DFT results

Crystal, Symmetry, Case, observed, Functional, Remark, Result
monoclinic WHfO5, No. 6, "(001) biaxial strain, ε = +2%", -, PBEsol, -, E(ε) − E(0) 9.977 meV per atom; average in-plane stress (tensile positive) 6.085 GPa
trigonal ordered Ge0.25Si0.75, No. 156, -, -, LDA, -, average volume per atom 20 Å³/atom
Cu2ZnSnSSe3, Cm, +1% biaxial strain in the (001) plane, -, PBEsol, -, average volume per atom 22 Å³/atom
trigonal Al2GaN3, No. 156, "(0001) biaxial strain, ε = +0.5%", "Al2GaN3 (alloy, P63mc): band gap 4.87 eV (film, optical transmittance and reflectance)", PBE0@PBE, -, calculated smallest direct gap 4.943 eV
ScAg4, I4/m, -, -, PBEsol, -, formation energy from the elements -0.2 eV per atom
hexagonal AlIn2ScO6, No. 187, -, -, LDA, -, Hill shear modulus 75.71 GPa; Hill Young's modulus EH 200.6 GPa; elastic stiffness constant C11 291.8 GPa; elastic stiffness constant C12 170.4 GPa; elastic stiffness constant C13 124.9 GPa
CuInSSe, Cc, -, -, SevenNet-0 (machine-learned potential), -, min. optical phonon freq. at Γ (imag. as negative) 52.92 1/cm
tetragonal WZrTe8, No. 89, "(110) biaxial strain, ε∥ = +2%, ε⊥ = 0", -, PET-MAD-S 1.6 (machine-learned potential), -, E(ε) − E(0) 5.578 meV per atom; average in-plane stress (tensile positive) 1.349 GPa
orthorhombic ordered W0.5Mo0.5O3, No. 35, -, -, WC, doubtful: it includes the strain energy of another functional's geometry, formation energy from the elements -2.1 eV per atom
rhombohedral NiRuSi4, No. 166, -, -, optB86b-vdW, -, average volume per atom 14 Å³/atom
orthorhombic VAsCl, No. 38, -1.6% [001] uniaxial strain, -, PBE+D3(BJ), -, d_max from Cl to its first coordination shell 2.389 Å; average lateral strain 0.738 %
monoclinic ordered Ta0.25Nb0.75P, No. 9, "Cc-ordered, unlike-pair fraction 50%", -, r2SCAN, -, calculated bandgap energy 0.0 eV